{"compound": "Ni7Pd5", "space_group": "Cmmm", "method": "EAM (force field)", "shear modulus (Hill average) [GPa]": 47.84, "Young's modulus (Hill average) [GPa]": 130.1, "Poisson's ratio (Hill average)": 0.360, "longitudinal speed of sound in a polycrystal [km/s]": 4.629, "transverse speed of sound in a polycrystal [km/s]": 2.166, "elastic Debye temperature [K]": 310.4}
{"compound": "Cd3BeMg2Te6", "space_group": "P3m1", "system": "biaxially strained by -1.5% in the (0001) plane", "method": "HSE", "mean electron effective mass [m_e]": 0.15}
{"compound": "Ta5Zr3N6", "space_group": "C2/m", "method": "AM05", "computed band gap [eV]": 0.00}
{"compound": "GaAgO2", "space_group": "Pna2_1", "method": "HSE", "lattice constant a [Å]": 5.602, "lattice constant b [Å]": 7.158, "lattice constant c [Å]": 5.512, "density [g/cm³]": 6.299, "mean distance to the nearest neighbour [Å]": 1.969, "shortest distance from O to its first shell of neighbours [Å]": 1.839, "measured": "a = 5.562, b = 7.147, c = 5.469 Å (293 K, diffraction, on the paper's own axes)"}
{"compound": "IrAgCo4Ti2", "space_group": "P4/mmm", "method": "MACE-MPA-0 (machine-learned potential)", "bulk modulus [GPa]": 206}
{"compound": "Mn3Pt12Cu", "space_group": "P4/mmm", "method": "GGA-PBEsol", "elastic constant C13 [GPa]": 205.1, "elastic constant C33 [GPa]": 344.1, "elastic constant C44 [GPa]": 127.2, "largest spin moment on one atom [μB]": 3.788, "Poisson's ratio (Hill average)": 0.325, "longitudinal speed of sound in a polycrystal [km/s]": 4.568}
{"compound": "ZnSe", "space_group": "R3m", "system": "biaxially strained by +0.5% in the (0001) plane", "method": "HSE", "lattice constant a [Å]": 4.048, "lattice constant c [Å]": 39.42, "density [g/cm³]": 5.143, "mean distance to the nearest neighbour [Å]": 2.472, "shortest distance from Zn to its first shell of neighbours [Å]": 2.470, "longest distance from Zn to its first shell of neighbours [Å]": 2.475, "measured": "unstrained ZnSe (F-43m): density = 5.26 g/cm³ (300 K)"}
{"compound": "C2H4N2S2", "space_group": "P2_1/c", "system": "under an applied pressure of 4 GPa", "method": "GW (G₀W₀@r²SCAN)", "computed smallest direct gap [eV]": 3.840}
{"compound": "SnPd5", "space_group": "Pmmn", "method": "PET-OMAD-S (machine-learned potential)", "remark": "without LO-TO splitting", "highest zone-center phonon frequency [cm-1]": 210}
{"compound": "Cu16AuAg3Hf4", "space_group": "P-43m", "method": "MACE-MPA-0 (machine-learned potential)", "volume [Å³/atom]": 14.1}
{"compound": "8H-SiC", "space_group": "P6_3mc", "system": "biaxially strained by -0.8% in the (11-20) plane", "method": "LDA", "mean electron effective mass [m_e]": 0.38, "measured": "unstrained SiC (α, P63mc): electron mass = 0.6 m_e (averaged effective mass)"}
{"compound": "ordered Hf0.5Zr0.5Se1.75Te0.25", "space_group": "Pm", "method": "HSE06+D3(BJ)", "computed smallest direct gap [eV]": 0.455}
{"compound": "ordered Ba0.5Sr0.5Ga", "space_group": "P2_1/m", "method": "AM05", "density of states within about 0.4 eV of the Fermi level [states/eV per atom]": 0.763}
{"compound": "β-GaS", "space_group": "P63/mmc", "system": "+0.75% uniaxial strain along [11-20]", "method": "HSE06+D3", "mean electron effective mass [m_e]": 0.49}
{"compound": "Au4CaAs2", "space_group": "R-3m", "system": "lattice fixed to that of CaAu4Sb2", "method": "HSE", "computed band gap [eV]": 0.00}
{"compound": "ordered Cd0.25Hg0.25Zn0.5Se", "space_group": "Pm", "method": "Stillinger-Weber (force field)", "volume [Å³/atom]": 25.2}
{"compound": "Sn2BiScPb2O9", "space_group": "Cmmm", "method": "r²SCAN", "mean electron effective mass [m_e]": 0.45}
{"compound": "RuV5Ge2", "space_group": "P-4m2", "method": "OFR2", "computed band gap [eV]": 0.00}
{"compound": "Mg7MnO8", "space_group": "P4/mmm", "system": "+1% uniaxial strain along [110], other dimensions held", "method": "r²SCAN", "onset of strong absorption (10 per μm) [eV]": 5.595, "reflectance at 589 nm [%]": 7.911, "refractive index at 589 nm": 1.783, "extinction coefficient at 589 nm": 0.000, "refractive index at 193 nm": 2.064, "extinction coefficient at 193 nm": 0.306}
{"compound": "alpha-V2Mg2O7", "method": "r²SCAN", "lowest optical phonon at the zone centre (negative if imaginary) [cm⁻¹]": 118.3}
{"compound": "PtNiTa", "space_group": "C2/m", "system": "biaxially strained by +2% in the (001) plane", "method": "GGA-PBEsol", "density of states within about 0.4 eV of the Fermi level [states/eV per atom]": 0.576, "energy relative to the unstrained cell [meV/atom]": 15.41, "mean in-plane stress, positive in tension [GPa]": 8.039}
{"compound": "RuCsO3", "space_group": "P2_1/c", "method": "GGA-PBEsol", "remark": "not the ground state; doubtful", "net magnetic moment [μB/atom]": 0.20}
{"compound": "CaK2Br4", "space_group": "I4/mmm", "method": "LDA", "volume [Å³/atom]": 34.2}
{"compound": "PdCoZr2Si2", "space_group": "C2/m", "method": "PET-OMat-S (machine-learned potential)", "lowest optical phonon at the zone centre (negative if imaginary) [cm⁻¹]": 141.7}